Simulation summary

Sn5Si3 [#215]
functional: DFT (PBEsol)
lowest optical phonon at the zone centre (negative if imaginary): 48.49 cm⁻¹

W4MoCAs4 [#156]
functional: revPBE
density of states within about 0.2 eV of the Fermi level: 0.474 states/eV per atom

Li2Pd4BiAsO8 [#99]
functional: SevenNet-0 (machine-learned potential)
formation energy: -1.03 eV/atom

PtNi2Si6 [#164], same cell size and shape as CoNi2Si6
functional: DFT (PBE)
density of states within about 0.2 eV of the Fermi level: 0.263 states/eV per atom

cubic Laves phase NbCo2
functional: DFT (PBE)
volume: 12.6 Å³/atom
measured: volume 12.95 Å³/atom (diffraction)

GaAlSb2 [#156], (11-20) plane strained biaxially by +2%
functional: vdW-DF
lowest optical phonon at the zone centre (negative if imaginary): 44.75 cm⁻¹

BaAl4 [#139], (001) plane strained biaxially by +1.5%
functional: r2SCAN meta-GGA
volume: 24.2 Å³/atom

zinc-blende SiGe [F-43m]
functional: GLLB-SC
computed band gap: 0.94 eV
measured: Si0.5Ge0.5 (alloy, amorphous): optical gap 1.45 eV (film, hydrogenated a-Si,Ge:H, about 50 at.% Ge, glow discharge, Tauc plot)